Compound & Space group & System & Theory & Remark & Result & experiment \\
\hline
hexagonal Mg2Ni & P6222 & +1.2% biaxial strain in the (10-10) plane & DFT (PBEsol) & - & lattice constant c 13.21 Å; density 3.518 g/cm³; mean distance to the nearest neighbour 2.624 Å; shortest distance from Ni to its first shell of neighbours 2.564 Å; longest distance from Ni to its first shell of neighbours 2.688 Å; strain normal to the (10-10) plane -0.812 % & unstrained Mg2Ni (Mg2Ni type, P6222): density = 3.46 g/cm³; unstrained Mg2Ni (hexagonal, P6222): a = 5.19, c = 13.22 Å \\
tetragonal AlHg$_{4}$Sr$_{5}$ & P4/mmm & - & DFT (PBEsol) & doubtful & lattice constant c 19.55 Å & - \\
rhombohedral AsBiGePb & R3m & -1.5% biaxial strain in the (10-10) plane & rev-vdW-DF2 & - & lattice constant c 29.43 Å; density 8.233 g/cm³; mean distance to the nearest neighbour 2.656 Å; shortest distance from Ge to its first shell of neighbours 2.436 Å; longest distance from Ge to its first shell of neighbours 2.448 Å; strain normal to the (10-10) plane 0.963 % & - \\
orthorhombic CuInO & Cmme & - & DFT (PBEsol) & doubtful & lattice constant c 4.039 Å & - \\
Sc2GaAlO6 & P-6m2 & -0.75% biaxial strain in the (10-10) plane & DFT (PBEsol) & - & lattice constant c 11.53 Å; density 4.432 g/cm³; mean distance to the nearest neighbour 1.931 Å; shortest distance from Al to its first shell of neighbours 1.845 Å; longest distance from Al to its first shell of neighbours 1.885 Å; strain normal to the (10-10) plane 0.715 % & - \\
NiAs-type STi & - & +3% uniaxial strain along [11-20] & DFT (PBEsol) & - & lattice constant c 6.371 Å; density 4.581 g/cm³; mean distance to the nearest neighbour 2.446 Å; shortest distance from Ti to its first shell of neighbours 2.446 Å; longest distance from Ti to its first shell of neighbours 2.463 Å; mean transverse strain -0.806 % & unstrained STi (P63/mmc): a = 3.299, c = 6.38 Å (diffraction), density = 4.46 g/cm³ \\
trigonal ordered W$_{0.5}$Mo$_{0.5}$Al$_{5}$ & P312 & -1% uniaxial strain along [11-20] & DFT (PBEsol) & - & lattice constant c 8.844 Å; density 5.046 g/cm³; mean distance to the nearest neighbour 2.735 Å; shortest distance from Mo to its first shell of neighbours 2.731 Å; longest distance from Mo to its first shell of neighbours 2.826 Å; mean transverse strain 0.208 % & - \\
Ba2Zr2Ti3O12 & R-3 & +3% uniaxial strain along [11-20] & DFT (PBEsol) & - & lattice constant c 28.15 Å; density 5.454 g/cm³; mean distance to the nearest neighbour 1.999 Å; shortest distance from O to its first shell of neighbours 1.855 Å; longest distance from O to its first shell of neighbours 2.221 Å; mean transverse strain -0.933 % & - \\
Ag3In2Sn & P4/mmm & +2.25% uniaxial strain along [100] & r2SCAN meta-GGA & - & lattice constant c 12.84 Å; density 8.854 g/cm³; mean distance to the nearest neighbour 3.048 Å; shortest distance from Ag to its first shell of neighbours 3.040 Å; mean transverse strain -0.842 % & - \\
wurtzite MgTe & - & +3% biaxial strain in the (10-10) plane & DFT (PBEsol) & - & lattice constant c 7.636 Å; density 3.674 g/cm³; mean distance to the nearest neighbour 2.797 Å; shortest distance from Te to its first shell of neighbours 2.797 Å; longest distance from Te to its first shell of neighbours 2.835 Å; strain normal to the (10-10) plane -3.152 % & unstrained MgTe (wurtzite, P63mc): a = 4.53, c = 7.35 Å, density = 3.85 g/cm³ \\
rhombohedral CrF$_{12}$K$_{4}$Pt & R$\bar{3}$m & - & DFT (PBE) & doubtful & lattice constant c 29.32 Å & - \\
tetragonal SSiZr & P4/nmm & -0.8% uniaxial strain along [100] & DFT (PBE) & - & lattice constant c 8.193 Å; density 4.902 g/cm³; mean distance to the nearest neighbour 2.608 Å; shortest distance from Si to its first shell of neighbours 2.502 Å; longest distance from Si to its first shell of neighbours 2.820 Å; mean transverse strain 0.211 % & unstrained SSiZr (tetragonal PbFCl type, P4/nmm): a = 3.545, c = 8.058 Å (single crystal, 293 K, single-crystal X-ray diffraction); unstrained SSiZr (tetragonal, P4/nmm): density = 4.91 g/cm³ (directly measured density) \\
rhombohedral AgInSe$_{2}$ & R$\bar{3}$m & +0.8% uniaxial strain along [1-100] & DFT (PBEsol) & - & lattice constant c 19.30 Å; density 7.271 g/cm³; mean distance to the nearest neighbour 2.784 Å; shortest distance from In to its first shell of neighbours 2.791 Å; longest distance from In to its first shell of neighbours 2.801 Å; mean transverse strain -0.284 % & AgInSe2 (α-NaFeO2 type, R-3m): a = 3.947, c = 19.884 Å (300 K, metastable high-pressure phase at 1 bar); unstrained AgInSe2 (chalcopyrite, I-42d): density = 5.81 g/cm³ (X-ray) \\
tetragonal O$_{2}$Zr & - & -1% uniaxial strain along [100] & DFT (PBEsol) & - & lattice constant c 5.181 Å; density 6.165 g/cm³; mean distance to the nearest neighbour 2.072 Å; shortest distance from O to its first shell of neighbours 2.068 Å; longest distance from O to its first shell of neighbours 2.082 Å; mean transverse strain 0.345 % & unstrained O2Zr (tetragonal, P42/nmc): a = 3.596, c = 5.189 Å, density = 6.09 g/cm³ (ceramic, Y2O3-stabilised) \\
tetragonal CFe$_{6}$Ga$_{2}$ & P4/mmm & -1.2% biaxial strain in the (100) plane & DFT (PBEsol) & - & lattice constant c 6.912 Å; density 8.297 g/cm³; mean distance to the nearest neighbour 2.149 Å; shortest distance from Ga to its first shell of neighbours 2.528 Å; longest distance from Ga to its first shell of neighbours 2.659 Å; strain normal to the (100) plane 0.913 % & - \\
hexagonal PbSSeZn & P$\bar{6}$m2 & - & rev-vdW-DF2 & doubtful & lattice constant c 16.69 Å & - \\
tetragonal CNNb$_{2}$ & P4/mmm & +4.5% uniaxial strain along [100] & r2SCAN meta-GGA & - & lattice constant c 4.417 Å; density 7.858 g/cm³; mean distance to the nearest neighbour 2.209 Å; shortest distance from N to its first shell of neighbours 2.209 Å; longest distance from N to its first shell of neighbours 2.253 Å; mean transverse strain -1.246 % & - \\
W3MoO12 & P4 & +1.5% biaxial strain in the (001) plane & DFT (PBE) & doubtful & lattice constant c 8.041 Å; strain normal to the (001) plane -0.997 % & - \\
rhombohedral Al$_{3}$LuO$_{6}$ & R3 & +1.5% biaxial strain in the (11-20) plane & DFT (PBE) & - & lattice constant c 13.62 Å; density 5.798 g/cm³; mean distance to the nearest neighbour 1.924 Å; shortest distance from Lu to its first shell of neighbours 2.140 Å; longest distance from Lu to its first shell of neighbours 2.386 Å; strain normal to the (11-20) plane -1.059 % & - \\
tetragonal N$_{5}$Ta$_{4}$ & I4/m & -1% biaxial strain in the (110) plane & DFT (PBEsol) & - & lattice constant c 4.220 Å; density 13.45 g/cm³; mean distance to the nearest neighbour 2.088 Å; shortest distance from N to its first shell of neighbours 2.063 Å; longest distance from N to its first shell of neighbours 2.213 Å; strain normal to the (110) plane 0.658 % & unstrained N5Ta4 (tetragonal, I4/m): a = 6.84, c = 4.241 Å \\
In2AlN3 & P3m1 & +2% biaxial strain in the (10-10) plane & DFT (PBEsol) & - & lattice constant c 16.92 Å; density 5.863 g/cm³; mean distance to the nearest neighbour 2.041 Å; shortest distance from N to its first shell of neighbours 1.891 Å; longest distance from N to its first shell of neighbours 2.218 Å; strain normal to the (10-10) plane -1.688 % & - \\
Ag5FCl4 & I4/mmm & +2% biaxial strain in the (100) plane & DFT (PBEsol) & - & lattice constant c 5.304 Å; density 5.634 g/cm³; mean distance to the nearest neighbour 2.498 Å; shortest distance from F to its first shell of neighbours 2.389 Å; longest distance from F to its first shell of neighbours 2.652 Å; strain normal to the (100) plane -2.966 % & - \\
tetragonal BrClInK & P4mm & -1% biaxial strain in the (100) plane & DFT (PBEsol) & - & lattice constant c 7.616 Å; density 4.064 g/cm³; mean distance to the nearest neighbour 3.237 Å; shortest distance from In to its first shell of neighbours 3.299 Å; longest distance from In to its first shell of neighbours 3.970 Å; strain normal to the (100) plane 0.636 % & - \\
tetragonal O$_{6}$Pb$_{2}$SnTi & I4mm & -2% uniaxial strain along [100] & DFT (PBEsol) & - & lattice constant c 8.153 Å; density 8.758 g/cm³; mean distance to the nearest neighbour 2.070 Å; shortest distance from Ti to its first shell of neighbours 1.876 Å; longest distance from Ti to its first shell of neighbours 2.088 Å; mean transverse strain 0.627 % & - \\
tetragonal ordered Sn$_{0.0625}$Ge$_{0.0625}$Si$_{0.875}$ & P$\bar{4}$2m & -3% uniaxial strain along [100] & DFT (PBEsol) & - & lattice constant c 11.13 Å; density 2.930 g/cm³; mean distance to the nearest neighbour 2.366 Å; shortest distance from Ge to its first shell of neighbours 2.376 Å; longest distance from Ge to its first shell of neighbours 2.376 Å; mean transverse strain 0.918 % & - \\
hexagonal Mo$_{2}$N$_{3}$Zr & P6$_{3}$22 & +2.4% biaxial strain in the (11-20) plane & DFT-LDA & - & lattice constant c 5.841 Å; density 8.476 g/cm³; mean distance to the nearest neighbour 2.176 Å; shortest distance from Mo to its first shell of neighbours 2.150 Å; longest distance from Mo to its first shell of neighbours 2.281 Å; strain normal to the (11-20) plane -2.144 % & - \\
tetragonal Fe$_{2}$Ni$_{9}$Pt & P4/mmm & +1% uniaxial strain along [100] & DFT (PBE) & - & lattice constant c 10.68 Å; density 10.04 g/cm³; mean distance to the nearest neighbour 2.491 Å; shortest distance from Pt to its first shell of neighbours 2.543 Å; longest distance from Pt to its first shell of neighbours 2.606 Å; mean transverse strain -0.361 % & - \\
hexagonal AlCScV & P$\bar{6}$m2 & -2% uniaxial strain along [11-20] & DFT (PBEsol) & - & lattice constant c 14.01 Å; density 4.075 g/cm³; mean distance to the nearest neighbour 2.269 Å; shortest distance from V to its first shell of neighbours 2.010 Å; longest distance from V to its first shell of neighbours 2.036 Å; mean transverse strain 0.440 % & - \\
hexagonal Al$_{3}$C$_{5}$Zr$_{3}$ & P6$_{3}$/mmc & -3% biaxial strain in the (10-10) plane & r2SCAN meta-GGA & - & lattice constant c 26.80 Å; density 5.375 g/cm³; mean distance to the nearest neighbour 2.104 Å; shortest distance from Al to its first shell of neighbours 1.917 Å; longest distance from Al to its first shell of neighbours 2.052 Å; strain normal to the (10-10) plane 1.526 % & unstrained Al3C5Zr3 (P63/mmc): a = 3.347, c = 27.642 Å (powder, X-ray diffraction), density = 5.02 g/cm³ (ceramic) \\
hexagonal ordered CsCdCl$_{1.5}$Br$_{1.5}$ & P$\bar{6}$m2 & +3% biaxial strain in the (10-10) plane & DFT (PBE) & - & lattice constant c 6.965 Å; density 3.800 g/cm³; mean distance to the nearest neighbour 2.950 Å; shortest distance from Cl to its first shell of neighbours 2.673 Å; longest distance from Cl to its first shell of neighbours 2.688 Å; strain normal to the (10-10) plane -1.756 % & - \\
trigonal AgAu$_{2}$InSn & P3m1 & +1.2% biaxial strain in the (10-10) plane & DFT (PBE) & - & lattice constant c 6.194 Å; density 10.75 g/cm³; mean distance to the nearest neighbour 2.822 Å; shortest distance from Sn to its first shell of neighbours 2.836 Å; longest distance from Sn to its first shell of neighbours 3.628 Å; strain normal to the (10-10) plane -1.764 % & - \\
Ti3V2Si3 & P63/mcm & -1% biaxial strain in the (10-10) plane & DFT (PBEsol) & - & lattice constant c 4.842 Å; density 4.953 g/cm³; mean distance to the nearest neighbour 2.502 Å; shortest distance from V to its first shell of neighbours 2.421 Å; longest distance from V to its first shell of neighbours 2.532 Å; strain normal to the (10-10) plane 0.686 % & - \\